First-principles data

At the r2SCAN-L level, monoclinic HfTe₅ (hafnium pentatelluride) (Cm) shows a theoretical bandgap energy of 0.44 eV. Experimentally, HfTe5 (Cmcm) has a band gap of 0.03 eV (single crystal, Arrhenius fit of resistivity).

At the DFT-HSE06 level, the (100) surface of SrPd2P4 (I4/mmm) (6.9 Å film) shows a theoretical bandgap energy of 0.00 eV.

At the DFT (LDA) level, the (100) orthorhombic In₄AlAs₂Sb₃ surface (Imm2) (d_slab = 8.9 Å) shows a theoretical bandgap energy of 0.69 eV.

According to DFT-HSE06, the (100) tetragonal Zr₂PtSi₂ surface (P4/mbm) (d_slab = 9.5 Å) has a theoretical bandgap energy of 0.00 eV.

At the DFT-HSE06 level, the (100) tetragonal Cs₂CuAuCl₆ surface (I4/mmm) (d_slab = 10.7 Å) shows a theoretical bandgap energy of 1.67 eV.

At the DFT-r2SCAN level, orthorhombic MnNi₅Ga₂ (Fmmm) shows a theoretical bandgap energy of 0.00 eV.

At the DFT-HSE06 level, LaCuIn2 (Cmcm) shows a theoretical bandgap energy of 0.00 eV.

At the r2SCAN+SOC level, the (010) surface of Ga3PAs2 (Cmc21) (10.2 Å film) shows a theoretical bandgap energy of 1.31 eV.

According to HISS+SOC, rhombohedral Ti₃Ag₃S₈ (R3̄m) has a theoretical bandgap energy of 0.00 eV.

At the r2SCAN+SOC level, cubic PtGaGe (F4̄3m) shows a theoretical bandgap energy of 0.00 eV.

According to DFT-HSE06, a (11-20) film of Sc₂SnN (around 10 Å in thickness, indices relative to the ordered structure's axes, outermost Sc exchanged for Y) has a theoretical bandgap energy of 0.00 eV.

At the DFT-HSE06 level, the (010) surface of Co2Hf3Ge4 (C2/m) (6.0 Å film) shows a theoretical bandgap energy of 0.00 eV.

At the HSE06+D3(BJ) level, a sheet of tetragonal Ti₃Te₂ (I4/mmm) (1L) shows a theoretical bandgap energy of 0.00 eV.

At the DFT-HSE06 level, trigonal ZrTaCSn (P3̄m1) shows a theoretical bandgap energy of 0.00 eV.

According to DSH, BaSrO2 (P4/mmm) has a theoretical bandgap energy of 5.02 eV.

At the DFT-HSE06 level, the (110) surface of LiNi2Si (Fm-3m) (5.8 Å film) shows a theoretical bandgap energy of 0.00 eV.

At the DFT-PBEsol level, monoclinic Hf₂Zr₂Ta₃NbSn₄ (C2) shows a theoretical bandgap energy of 0.00 eV.

According to DFT-HSE06, the (11-20) surface of Nb4AlGeC2 (P-6m2) (7.9 Å film) has a theoretical bandgap energy of 0.00 eV.

According to DFT-HSE06, the (010) orthorhombic HfTiSi surface (Pnma) (d_slab = 7.3 Å) has a theoretical bandgap energy of 0.00 eV.

At the DFT-r2SCAN level, trigonal HfTa₂NbN₄ (P3m1) shows a theoretical bandgap energy of 0.00 eV.

According to HSEsol+SOC, the (101̄0) hexagonal CuGe surface (P6₃/mmc) (d_slab = 13.1 Å) has a theoretical bandgap energy of 0.00 eV.

According to DFT-HSE06, the (101̄0) hexagonal Ti₃Ir₂Ge₃ surface (P6̄2m) (d_slab = 6.1 Å) has a theoretical bandgap energy of 0.00 eV.

At the HISS level, the (101̄0) hexagonal ScCuGe surface (P6̄2m) (d_slab = 5.6 Å) shows a theoretical bandgap energy of 0.00 eV.

At the DFT-HSE06 level, trigonal Mg₂CdHgTe₄ (P3m1) shows a theoretical bandgap energy of 1.32 eV.